Computed values

## rhombohedral Al2PAs in R3m, #160
PET-OMat-S+D3(BJ) (machine-learned potential) results
remark: without LO-TO splitting
maximum zone-center phonon frequency (no LO-TO splitting): 425 cm^-1

## tetragonal ZrSiS in P4/nmm, #129, +1% biaxial strain in the (001) plane
r2SCAN meta-GGA results
remark: without LO-TO splitting
maximum zone-center phonon frequency (no LO-TO splitting): 341 cm^-1
expt.: unstrained ZrSiS (tetragonal PbFCl-type, P4/nmm): highest zone-centre phonon = 347 cm⁻¹ (single crystal, 300 K, Raman spectroscopy)